Simulation summary

Task: estimate the r2SCAN meta-GGA result for SnSi3O8 (Cmmm).
Answer: theoretical E_g^dir 4.350 eV

Q: What does MACE-MPA-0 (machine-learned potential) give for tetragonal La2MnO4 (I4/mmm) (at 16 GPa) (remark: doubtful: it relaxed to a cell whose proportions differ from the given one's by over 8%)?
A: The highest Γ-point phonon frequency of the simulation cell is 531.9 1/cm.

Q: What does LAK give for orthorhombic ordered Ta0.25Nb0.75As0.25P0.75 (Pmm2)?
A: The near-Fermi-level density of states (DOS, window half-width ≈ 0.2 eV) is 0.109 states/eV per atom.

Task: estimate the v2-sregTM result for cubic Co2FeSi (Fm-3m).
Answer: near-Fermi-level density of states (DOS, window half-width ≈ 0.2 eV) 0.633 states/eV per atom, mean Fermi velocity ⟨v_F⟩ 3.365 10⁵ m/s, spin polarisation near the Fermi level -48.87 % and maximum site-projected spin moment 2.910 μ_B
Measurements on it find an ordered moment of 2.6 μB (L2_1 full Heusler, for Fe, 300 K, XMCD at L2).

Task: estimate the PET-OMat-S (machine-learned potential) result for Ca2LaCu (P4mm).
Answer: bulk modulus K 25 GPa

Q: What does GAM give for tetragonal ordered Cs0.5K1.5S (P-4m2)?
A: The elastic stiffness constant C13 is 9.42 GPa, the elastic stiffness constant C33 is 30.83 GPa, the elastic stiffness constant C44 is 3.90 GPa, the Poisson's ratio (Voigt–Reuss–Hill average) is 0.330, the longitudinal acoustic velocity (polycrystalline average) is 3.327 km s⁻¹ and the transverse sound velocity v_t of the polycrystalline aggregate is 1.677 km s⁻¹.

Q: What does PET-OMAD-S (machine-learned potential) give for rhombohedral TiNb2B6 (R-3m)?
A: The atomic volume is 8.9 Å^3/atom.

Q: What does r2SCAN meta-GGA give for Ga5AlP2As4 (R3)?
A: The m_e* is 0.14 m_e.

Task: estimate the r2SCAN meta-GGA result for orthorhombic Sr2YScNi4Zn2 (C222) (on the lattice of Sr2YScPt4Zn2) (remark: without LO-TO splitting).
Answer: highest Γ-point phonon frequency 187 1/cm

Task: estimate the DFT-LDA result for IrRh (R-3m).
Answer: atomic volume 13.5 Å^3/atom

Task: estimate the GGA-PBEsol result for Ge3Se (Cmcm).
Answer: ΔH_f 0.14 eV per atom

Q: What does HSE06 hybrid DFT give for orthorhombic W2IrAg (Pmmm)?
A: The near-Fermi-level density of states (DOS, window half-width ≈ 0.2 eV) is 0.386 states/eV per atom and the mean Fermi velocity ⟨v_F⟩ is 6.374 10⁵ m/s.

Task: estimate the r2SCAN meta-GGA result for monoclinic ordered Sc0.5In0.25Al0.25N (C2/m) (-1.6% uniaxial strain along [100]).
Answer: frequency of the lowest Γ-point optical mode (negative values denote imaginary frequencies) 162.4 1/cm

Q: What does PET-OMat-S (machine-learned potential) give for beta-Ga2O3 (C2/m) (+2.4% biaxial strain in the (100) plane)?
A: The atomic volume is 11.2 Å^3/atom.
Measurements on unstrained Ga2O3 (C2/m) find a volume of 10.44 Å³/atom (273 K, diffraction).

Task: estimate the mBEEF result for monoclinic Ga3SiCN3 (Pm).
Answer: atomic volume 11.0 Å^3/atom

Q: What does DSH give for orthorhombic Li2SnO3 (Cmmm) (-1.2% uniaxial strain along [100])?
A: The theoretical E_g^dir is 6.104 eV.

Task: estimate the r2SCAN meta-GGA result for monoclinic CdCu2GeTeSe3 (Cm) (on the lattice of MgCu2GeTeSe3).
Answer: theoretical band gap 0.17 eV

Task: estimate the MACE-MPA-0 (machine-learned potential) result for Cu2ZnY2Se5 (Cm).
Answer: ΔH_f -0.94 eV per atom

Q: What does HSE06 hybrid DFT give for tetragonal RuCd2 (I4/mcm)?
A: The theoretical band gap is 0.00 eV.

Task: estimate the SCAN+rVV10 result for tetragonal Pt2NiGa (P4/mmm) (+6.75% shear strain between [001] and [100]).
Answer: near-Fermi-level density of states (DOS, window half-width ≈ 0.2 eV) 0.412 states/eV per atom, mean Fermi velocity ⟨v_F⟩ 3.659 10⁵ m/s, spin polarisation near the Fermi level -47.81 % and maximum site-projected spin moment 0.761 μ_B

Task: estimate the HSE06 hybrid DFT result for tetragonal La3Zn2Si (P4/mmm).
Answer: near-Fermi-level density of states (DOS, window half-width ≈ 0.2 eV) 0.843 states/eV per atom

Q: What does DFT-LDA give for tetragonal ordered AgBr0.75I0.25 (I-42m)?
A: The bulk modulus K is 41 GPa.

Q: What does HSE06 hybrid DFT give for tetragonal PbFe2S4 (I4/m) (remark: without LO-TO splitting)?
A: The highest Γ-point phonon frequency is 392 1/cm.

Task: estimate the GGA-PBEsol result for tetragonal K2GeCl6 (I4/m).
Answer: ε_s 7.7